First-principles data

Task: estimate the DFT-LDA result for a freestanding sheet of PtHfSe₂Te₂ (remark: doubtful: it includes the strain energy of another functional's geometry).
Answer: enthalpy of formation -0.63 eV/atom

Q: What does PET-OMat-S (machine-learned potential) give for the potassium tantalum bismuth oxide K₃TaBi₂O₉ (space group P4/mmm)?
A: The volume per atom is 14.8 Å³/atom.

Task: estimate the DFT (PBEsol) result for simple hexagonal elemental tin.
Answer: volume per atom 26.8 Å³/atom
Measurements on Sn (I41/amd) find a volume of 27.06 Å³/atom (298 K, diffraction).

Q: What does DFT-LDA give for the barium zirconium tin oxide Ba₆ZrSnO₂ (space group P4/mmm)?
A: The volume per atom is 30.8 Å³/atom.

Task: estimate the DFT (PBEsol) result for D022 Pd₃V (space group I4/mmm) ((001) in-plane biaxial strain of -1.2%).
Answer: lattice strain perpendicular to the (001) planes 1.453 %

Q: What does DFT-LDA give for argutite (germanium(IV) oxide) (remark: without LO-TO splitting)?
A: The ω_max(Γ) is 842 1/cm.
Experimentally, it has a highest zone-centre phonon of 873 cm⁻¹ (rutile-type, 300 K, micro-Raman spectroscopy).

Task: estimate the PET-OMat-S (machine-learned potential) result for Ga₂AsSb (space group P4̄m2) (keeping the In₂AsSb lattice).
Answer: lowest zone-center optical phonon frequency (negative if imaginary) 68.15 1/cm

Q: What does DFT (r2SCAN) give for B20 cobalt monogermanide?
A: The polycrystalline shear modulus in the Voigt-Reuss-Hill approximation is 86.79 GPa, the aggregate Young's modulus Y (VRH) is 224.0 GPa, the elastic tensor component C11 is 276.5 GPa, the elastic tensor component C12 is 129.3 GPa, the elastic tensor component C44 is 96.86 GPa and the isotropic Poisson ratio (VRH) is 0.291.

Q: What does DFT (PBEsol) give for HfO2 (space group P42/nmc)?
A: The ρ is 10.69 g cm⁻³, the average distance from each atom to its closest neighbor is 2.067 Å, the a is 3.565 Å, the length of lattice vector c is 5.145 Å and the smallest separation between any hafnium atom and another atom is 2.067 Å.
As measured, HfO2 (tetragonal, P42/nmc) has a density of 10010 kg/m³.

Q: What does DFT (PBE) give for cubic dipotassium hexabromoplatinate ([110], [001] shear strain component = +2.4%) (remark: doubtful)?
A: The hole effective mass (harmonic mean over directions) is 1.223 m_0.

Task: estimate the DFT (r2SCAN) result for MoPt2-type Pt₂V ((100) in-plane biaxial strain of +2.4%, no out-of-plane cell relaxation).
Answer: average distance from each atom to its closest neighbor 2.725 Å, shortest V–neighbor distance in the first coordination shell 2.725 Å and longest V bond length in the first coordination shell 2.923 Å

Task: estimate the PET-OMat-S (machine-learned potential) result for Al₂AsSb (space group R3m).
Answer: elastic tensor component C44 29.03 GPa

Task: estimate the DFT (r2SCAN) result for BiP₃Se₂Te₄ (space group Imm2) (pressure: 2 GPa).
Answer: longest Se bond length in the first coordination shell 3.134 Å and dilatation ΔV/V -4.918 %

Q: What does TPSS give for the barium arsenide BaAs₂ (space group P6/mmm)?
A: The DOS near EF (about ±0.2 eV) is 0.480 states/eV per atom.

Task: estimate the DFT (PBE) result for the cadmium mercury telluride Cd₃Hg₂Te₅ (space group R3m).
Answer: polycrystalline shear modulus in the Voigt-Reuss-Hill approximation 12.60 GPa, aggregate Young's modulus Y (VRH) 33.72 GPa, elastic tensor component C11 55.23 GPa, elastic tensor component C12 26.54 GPa, elastic tensor component C13 22.61 GPa and elastic tensor component C33 57.94 GPa

Task: estimate the optB88-vdW result for YAlO₃ (yttrium monoaluminate) (space group R3̄c) (input structure in space group R3c).
Answer: relative energy E_rel (reference: R3̄c structure) 0.00 meV per atom

Q: What does SevenNet-0+D3(BJ) (machine-learned potential) give for the lead zirconium tin oxide Pb₂ZrSnO₆ (space group Cm) ((001) in-plane biaxial strain of +1.2%)?
A: The volume per atom is 14.6 Å³/atom.

Task: estimate the DFT (PBE) result for HfWO5 (space group Pmn21) (-1% uniaxial strain along [001]).
Answer: strain energy per atom 0.939 meV per atom and uniaxial tensile stress (negative in compression) -1.914 GPa

Task: estimate the DFT-LDA result for the cobalt gold arsenide CoAuAs₄ (space group C2/m).
Answer: DOS near EF (about ±0.2 eV) 0.554 states/eV per atom

Task: estimate the DFT (PBEsol) result for Ba3Mn2O8 (space group R-3m) (+1.5% uniaxial strain along [0001], other dimensions held).
Answer: computed bandgap 0.98 eV

Q: What does DFT (PBE) give for FeVO4 (space group Cmcm) (on the lattice of FePO4)?
A: The computed bandgap is 0.00 eV.
As measured, unstrained FeVO4 (P-1) has an optical gap of 2.1 eV.

Q: What does RPBE give for BaMnO₃ (barium manganese trioxide) (space group Pm3̄m) (remark: doubtful: it includes the strain energy of another functional's geometry)?
A: The enthalpy of formation is -2.12 eV/atom.

Task: estimate the hybrid DFT (HSE06) result for GeSc₂SeTe₃ (space group Imm2) ((100) in-plane biaxial strain of +4.5%, no out-of-plane cell relaxation).
Answer: computed bandgap 1.10 eV

Task: estimate the SevenNet-0 (machine-learned potential) result for Mo₂Co intermetallic (space group Fm3̄m) (pressure: 6 GPa).
Answer: volume per atom 15.2 Å³/atom